Simulation summary

Q: What does optB88-vdW give for PtCoO<sub>2</sub> (space group No. 166) (-0.75% (0001) biaxial strain) (remark: doubtful)?
A: The density of states within about 0.2 eV of the Fermi level is 0.192 states/eV per atom.

Task: estimate the GGA-PBEsol result for CoAgCu (space group No. 156).
Answer: density of states within about 0.4 eV of the Fermi level 0.841 states/eV per atom and largest spin moment on one atom 1.739 μB

Q: What does SCAN give for Nb2Zr2TiN5 (space group R-3m) (on the lattice of Hf2Zr2TiN5)?
A: The theoretical band gap is 0.00 eV.

Q: What does HSE06@PBE give for LuNbO4 (space group P-4m2) (at 12 GPa)?
A: The theoretical smallest direct gap is 4.506 eV.

Task: estimate the DFT-LDA result for Mo (space group Fm-3m).
Answer: density 10.40 g/cm³, mean distance to the nearest neighbour 2.787 Å, lattice constant a 3.942 Å and mean distance from the Mo site to its 12 nearest neighbours 2.787 Å
When Mo (bcc, Im-3m) is measured, the density is 10.2 g/cm³ (298 K).

Task: estimate the revPBE result for tetragonal scheelite KO<sub>4</sub>I (remark: doubtful: it includes the strain energy of another functional's geometry).
Answer: formation energy -0.45 eV/atom
As measured, it has a formation enthalpy of -467.23 kJ/mol, or -0.80709 eV/atom (298 K).

Q: What does GGA-PBEsol give for ZrSiGe<sub>2</sub> (space group No. 8)?
A: The formation energy is -0.18 eV/atom.

Q: What does vdW-DF2 give for CuSbI<sub>4</sub> (space group No. 10)?
A: The electron effective mass is 0.33 m_e.

Q: What does GGA-PBEsol give for Ti<sub>5</sub>Te<sub>4</sub> (space group No. 87) (at p = 8 GPa)?
A: The theoretical band gap is 0.00 eV.

Task: estimate the r²SCAN result for diamond cubic Si (space group No. 227).
Answer: volume 20.1 Å³/atom
In the lab, Si (Fd-3m) shows a volume of 20.02 Å³/atom (diffraction).

Q: What does GGA-PBE give for Mn<sub>2</sub>SnMoO<sub>7</sub> (space group No. 8)?
A: The magnetic moment is 0.91 μB/atom.

Q: What does SevenNet-0 (machine-learned potential) give for DyScTe<sub>2</sub> (space group No. 166)?
A: The bulk modulus is 60 GPa.